rSCAN predicts that N3 Ti1 W1 Zr1 in P3m1, no. 156 has an electronic DOS in a window of about ±0.2 eV centered on the Fermi energy of 0.443 states/eV per atom. DFT-r2SCAN predicts that Ge2 Si2 Ti3 Zr1 in Pm, no. 6 has an electronic DOS in a window of about ±0.2 eV centered on the Fermi energy of 0.362 states/eV per atom. PBE+D3(BJ) predicts that Se2 Ta1 in P6₃/mmc, no. 194 (under 1 GPa pressure) has an electronic DOS in a window of about ±0.2 eV centered on the Fermi energy of 0.818 states/eV per atom, a ħω_p (directional average) of 2.990 eV, a Drude plasma frequency for light polarized in the basal plane of 3.380 eV, a Drude plasma energy ħω_p along the c axis of 1.993 eV, a bulk resistivity × MFP, directional mean of 16.31 10⁻¹⁶ Ω m² and a ρ_0λ within the basal plane of 12.25 10⁻¹⁶ Ω m². In experiments on Se2 Ta1 (P63/mmc), the plasma energy is 0.746 eV (along c, from the spectral weight below 2,000 cm⁻¹, by infrared reflectivity, on a single crystal). In experiments on Se2 Ta1 (P63/mmc) at ambient pressure, the plasma energy is 0.746 eV (single crystal, along c, polarised reflectivity). AM05 predicts that Li1 Pt1 in Pm-3m, no. 221 has an electronic DOS in a window of about ±0.2 eV centered on the Fermi energy of 0.335 states/eV per atom, a mean magnitude of the group velocity on the Fermi surface of 10.56 10⁵ m/s, a modulus of rigidity (Hill average) of 55.83 GPa, a Young's modulus (Voigt–Reuss–Hill average) of 145.5 GPa, an elastic constant C11 of 169.7 GPa and an elastic constant C12 of 100.1 GPa. DFT-PBE predicts that As1 Bi1 Hf3 P1 Ru3 in P-6, no. 174 (under 10 GPa pressure) has an electronic DOS in a window of about ±0.2 eV centered on the Fermi energy of 0.439 states/eV per atom. revPBE predicts that Co1 Mn1 Pd1 Pt1 in Pmmm, no. 47 (lattice parameters set to MnCoPtNi values) has an electronic DOS in a window of about ±0.2 eV centered on the Fermi energy of 1.123 states/eV per atom, a mean magnitude of the group velocity on the Fermi surface of 2.839 10⁵ m/s, a spin polarization near E_F of 35.87 % and a largest local magnetic moment (spin contribution) of 2.908 μB. revPBE predicts that Ge1 Ir1 Ni3 Si3 in Pm, no. 6 ((001) biaxial strain, ε_∥ = +1.5%, ε_⊥ = 0) has an electronic DOS in a window of about ±0.2 eV centered on the Fermi energy of 0.291 states/eV per atom. DFT-PBEsol predicts that Pt3NiGe2Si2 in Pm (+1.5% shear strain between [010] and [100]) has an electronic DOS in a window of about ±0.2 eV centered on the Fermi energy of 0.284 states/eV per atom, a strain-induced change in total energy of 0.816 meV per atom and a σ_shear of 1.173 GPa. DFT-PBE gives Cr1 Se4 Ta1 in Cmmm, no. 65 an electronic DOS in a window of about ±0.2 eV centered on the Fermi energy of 0.420 states/eV per atom, a spin polarization near E_F of 47.19 % and a largest local magnetic moment (spin contribution) of 2.442 μB. DFT-r2SCAN gives La2NiCdSb4 in P-4m2 (remark: doubtful) an electronic DOS in a window of about ±0.2 eV centered on the Fermi energy of 0.335 states/eV per atom. DFT-PBE gives B1 Ge2 Nb1 in R3m, no. 160 (under 5 GPa pressure) an electronic DOS in a window of about ±0.2 eV centered on the Fermi energy of 0.320 states/eV per atom and a mean magnitude of the group velocity on the Fermi surface of 6.663 10⁵ m/s. DFT (LDA) predicts that Cu3Au-type NaPb₃ (remark: doubtful) has an electronic DOS in a window of about ±0.2 eV centered on the Fermi energy of 0.456 states/eV per atom and a mean magnitude of the group velocity on the Fermi surface of 6.561 10⁵ m/s.